In experiments on NaFeO2 (R-3m), the saturation moment per atom is 1.25 μB (in a saturating field, pulsed-field magnetization to 25 T). β-sodium ferrite was studied in vdW-DF3-opt2 (remark: in its own antiferromagnetic order), where its net magnetization equals 0.00 μ_B/atom.

perovskite dysprosium orthoferrite was studied in r²SCAN+D3 (remark: in its own antiferromagnetic order; 4f moments left out), where its net magnetization equals 0.00 μ_B/atom.

Within HSE06, zircon-type europium vanadate is found to have a net magnetization of 1.00 μ_B/atom.

C40 tantalum disilicide was studied in BEEF-vdW, where its net magnetization equals 0.00 μ_B/atom.

rock-salt VN [Fm-3m] was studied in OFR2, where its net magnetization equals 0.00 μ_B/atom.

Within PBE, orthorhombic La4310 [Cmce, #64] (remark: in its own antiferromagnetic order) is found to have a net magnetization of 0.00 μ_B/atom.

Al2Fe3O12Si3 garnet was studied in vdW-DF3-opt2 (remark: in its own antiferromagnetic order), where its net magnetization equals 0.00 μ_B/atom.

Experiment gives CrTe2 (P-3m1) a saturation moment per atom of 0.5667 μB. Within r²SCAN+D3, 1T-chromium ditelluride [P-3m1, #164] (remark: D3 may have made this false) is found to have a net magnetization of 0.85 μ_B/atom.

Within BLYP, EuK2Se5Si [P21/c, #14] is found to have a net magnetization of 0.78 μ_B/atom.

As measured, FePd3 (Pm-3m) has a saturation moment per atom of 1.147 μB (experimental moment per unit cell). Within BLYP, L12 FePd3 [Pm-3m] is found to have a net magnetization of 1.06 μ_B/atom.

In experiments on Tb3Fe5O12 (Ia-3d), the saturation moment per atom is 0.91 μB (garnet). Within B3LYP, Tb3Fe5O12 garnet (remark: 4f moments left out) is found to have a net magnetization of 0.25 μ_B/atom.

Within PBE+D3, KS4SiYb [P21, #4] is found to have a net magnetization of 0.13 μ_B/atom.